Computed values

Calculations on gamma-Ni31Si12 with RPBE yield a c33 of 274 GPa, a c44 of 57.8 GPa and a c66 of 65.1 GPa.

With rev-vdW-DF2, we obtain for SrMgF4 (P21) a formation enthalpy of -3.87 eV per atom.

Calculations on RbSc(SeO3)2 (P63mc) (structure from r2SCAN relaxation) with LC-ωPBE yield a calculated E_gap of 11.50 eV. As measured, RbSc(SeO3)2 (P63mc) has an optical gap of 4.9 eV (298 K, UV-vis diffuse reflectance).

With DFT-PBE, we obtain for CsCl-type TlCl a lattice parameter a of 3.900 Å. When it is measured, a = 3.843 Å (CsCl type (B2)).

With G0W0@PBE, we obtain for Zn2MoO4(SeO3) (P21) (structure from r2SCAN relaxation) a calculated min. direct gap of 6.06 eV.

Calculations on Na3MoO4Cl (P4/nmm) with rVV10 yield a lattice parameter a of 7.481 Å and a c-axis lattice parameter of 5.315 Å. In experiments on it, a = 7.494, c = 5.341 Å (296 K, diffraction).

Calculations on BaZnOS (Cmcm) with DFT-PBE yield a calculated min. direct gap of 2.28 eV.

With optB86b-vdW, we obtain for Heusler Ni2VSn a lattice parameter a of 6.008 Å. Experiment gives it a = 6.035 Å (diffraction).

Calculations on A15 Nb3Au with SCAN yield a formation enthalpy of -0.25 eV per atom.

With B3LYP, we obtain for rock-salt EuTe a calculated min. direct gap of 2.37 eV.

Calculations on baddeleyite (ZrO2) with BEEF-vdW yield a bulk modulus K of 180 GPa. In the lab, ZrO2 (P21/c) shows a bulk modulus of 210 GPa (ZrO2 type, 7-coordinated).

Calculations on LaCu2 (P6/mmm) with RPBE yield a formation enthalpy of -0.24 eV per atom.

With BEEF-vdW, we obtain for ErPdSb (F-43m) (remark: 4f levels left out) a calculated min. direct gap of 0.66 eV.

With hybrid DFT (HSE06), we obtain for portlandite Ca(OH)2 a calculated E_gap of 5.88 eV.

Calculations on filled skutterudite CeFe4P12 with DFT (r2SCAN) yield an atomic volume of 13.8 Å^3/atom.

Calculations on tetragonal KN3 (I4/mcm) with BLYP yield a formation enthalpy of -0.05 eV per atom. Experimentally, it has a formation enthalpy of -1.4 kJ/mol (298 K).